Simulation summary

Measurements on unstrained AgMg (Pm-3m) find a band gap of 0 eV (metallic, no gap). GGA-PBE gives CsCl-type AgMg (-0.75% biaxial strain in the (111) plane) a computed bandgap energy of 0.00 eV.
HSE06@PBE predicts that BeSe2Zn [P3m1, #156] (+3% shear strain between [0001] and [11-20]) has a computed bandgap energy of 3.11 eV.
r2SCANh gives K2WO4 (potassium tungstate) [C2/m, #12] (at 9 GPa) a computed bandgap energy of 5.90 eV.
GGA-PBE gives CoCrSb4 [P2/m, #10] a computed bandgap energy of 0.00 eV.
HSE03 predicts that LuTaO4 (lutetium tantalate) [P2/c, #13] has a computed bandgap energy of 5.69 eV.
LDA gives HfGeO4 (hafnium germanate) [Cmmm, #65] a computed bandgap energy of 1.54 eV.
HSE06@PBE predicts that BaCa2F6 [P-3m1, #164] (P3m1 order with 33% unlike pairs) has a computed bandgap energy of 8.86 eV.
GGA-PBE predicts that LiNbS2 [P-3m1] has a computed bandgap energy of 0.00 eV.
Experiment gives Mg0.5Zn0.5O (alloy) a band gap of 4.5 eV (film). GLLB-SC predicts that MgZnO2 [P3m1] (-2.4% biaxial strain in the (0001) plane) has a computed bandgap energy of 3.18 eV.
WC gives CaSn [Cmcm, #63] (+2% uniaxial strain along [001]) a computed bandgap energy of 0.00 eV.
GW (G0W0@PBE) gives SSe2Zn3 [P3m1, #156] a computed bandgap energy of 1.92 eV.
GGA-PBEsol gives O6Pb2SnTi [P4mm, #99] (+2% biaxial strain in the (001) plane) a computed bandgap energy of 1.71 eV.
PW91 predicts that HfWO5 [I4mm] (at 6 GPa) has a computed bandgap energy of 1.67 eV.
Experiment gives unstrained Ru2Th (Fd-3m) a band gap of 0 eV (a metal, no gap). r²SCAN predicts that cubic Laves phase Ru2Th (+2% biaxial strain in the (001) plane, other dimensions held) has a computed bandgap energy of 0.00 eV.
In the lab, SSeW (P3m1) shows an optical gap of 1.89 eV (film, 1 layer, 4 K, reflectance contrast and photoluminescence). GW (G0W0@PBE) predicts that SSeW [P-3m1, #164] (remark: doubtful) has a computed bandgap energy of 1.20 eV.
Experiment gives Ga0.5Al1.5O3 (alloy, R-3c) a band gap of 7.88 eV (film, XPS energy-loss onset). r²SCAN predicts that ordered Ga0.5Al1.5O3 [R3, #146] has a computed bandgap energy of 5.31 eV.
In the lab, unstrained TiN (rock-salt (B1), Fm-3m) shows a band gap of 0 eV (a metal, no gap). LDA predicts that delta-titanium nitride (on the lattice of GaN) has a computed bandgap energy of 0.00 eV.
GGA-PBE predicts that GaPSe4 [I-4, #82] (-1.2% biaxial strain in the (001) plane) has a computed bandgap energy of 1.44 eV.
GGA-PBE predicts that Na2Sn2O3 [R-3m] has a computed bandgap energy of 1.55 eV.
In the lab, AlF3 (R-3c) shows a band gap of 11.0 eV (approximate value). GW (G0W0@PBEsol) gives AlF3 [Pm-3m] a computed bandgap energy of 12.51 eV.
r²SCAN predicts that ordered AlSe0.5S0.5 [Pmn21, #31] (+1.6% uniaxial strain along [100], other dimensions held) has a computed bandgap energy of 2.02 eV.
GW (G0W0@PBE) predicts that HfO4Sn [P-4m2, #115] has a computed bandgap energy of 2.94 eV.
r²SCAN predicts that CoPtSi [Pm, #6] (on the lattice of PtPdSi) has a computed bandgap energy of 0.00 eV.
r2SCAN+rVV10 gives Mo3ReS7Te [P3m1, #156] a computed bandgap energy of 0.00 eV.